crystal; symmetry; case; method; remark; result; expt.
hexagonal MoTiSe4; P-6m2, #187; -; PBE+SOC; -; average DOS within approximately ±0.2 eV of the Fermi level 0.232 states/eV per atom; -
D023 HfAl3; -; under 5 GPa; DFT (PBE); -; average DOS within approximately ±0.2 eV of the Fermi level 0.280 states/eV per atom; -
tetragonal BaFe2HfO6; P4/mmm, #123; -; DFT (PBEsol); -; "average DOS within approximately ±0.2 eV of the Fermi level 0.587 states/eV per atom; electron spin polarization in an energy window around E_F -64.65 %; maximum local spin moment 2.439 μB"; -
rock-salt YSe; Fm-3m, #225; -; PBEsol+SOC; -; "average DOS within approximately ±0.2 eV of the Fermi level 0.508 states/eV per atom; Fermi-surface average of v_F 8.334 10⁵ m/s"; -
hexagonal FePtSb; P-62m, #189; under 4 GPa; DFT (PBE); -; "average DOS within approximately ±0.2 eV of the Fermi level 1.097 states/eV per atom; electron spin polarization in an energy window around E_F -53.77 %; maximum local spin moment 2.521 μB"; -
tetragonal IrCoNiSi6; I4mm, #107; -; RPBE; -; average DOS within approximately ±0.2 eV of the Fermi level 0.290 states/eV per atom; -
HfZrTiTe6; P3m1; -; DFT-LDA; -; average DOS within approximately ±0.2 eV of the Fermi level 0.387 states/eV per atom; -
tetragonal CrOsHgZn; P4mm, #99; under 8 GPa; DFT (PBE); -; "average DOS within approximately ±0.2 eV of the Fermi level 0.891 states/eV per atom; Fermi-surface average of v_F 2.681 10⁵ m/s; electron spin polarization in an energy window around E_F 51.33 %; maximum local spin moment 2.753 μB"; -
tetragonal MnFePdNi5; P4/mmm, #123; -; AM05; -; "average DOS within approximately ±0.2 eV of the Fermi level 0.778 states/eV per atom; electron spin polarization in an energy window around E_F -35.13 %; maximum local spin moment 3.225 μB"; -
Sc2CO; R-3m; +1.6% biaxial strain in the (0001) plane; LDA (VWN); -; average DOS within approximately ±0.2 eV of the Fermi level 0.069 states/eV per atom; -
tetragonal Ba2MnMoO6; P4/mmm, #123; -; DFT (PBEsol); -; "average DOS within approximately ±0.2 eV of the Fermi level 0.265 states/eV per atom; electron spin polarization in an energy window around E_F -9.53 %; maximum local spin moment 3.289 μB"; Ba2MnMoO6 (cubic rock-salt-ordered double perovskite, Fm-3m): ordered moment = 4.04 μB (powder, for Mn, neutron diffraction)
hcp Ru; P63/mmc; at 7.5 GPa; DFT (PBE); -; "average DOS within approximately ±0.2 eV of the Fermi level 0.815 states/eV per atom; Fermi-surface average of v_F 6.459 10⁵ m/s"; -
PdNiGe; P63/mmc; -; DFT (PBE); -; average DOS within approximately ±0.2 eV of the Fermi level 0.663 states/eV per atom; -
Ga-II; I-43d, #220; +0.5% equibiaxial strain in (111); LAK; -; average DOS within approximately ±0.2 eV of the Fermi level 0.356 states/eV per atom; -
ordered Hf0.5Ti0.5Se2; -; sheet, +4% uniaxial strain along the shortest lattice vector; revPBE; doubtful; average DOS within approximately ±0.2 eV of the Fermi level 0.093 states/eV per atom; -
trigonal Zr2AgCu3; P3m1, #156; same cell size and shape as Ti2AgCu3; WC; -; average DOS within approximately ±0.2 eV of the Fermi level 0.524 states/eV per atom; -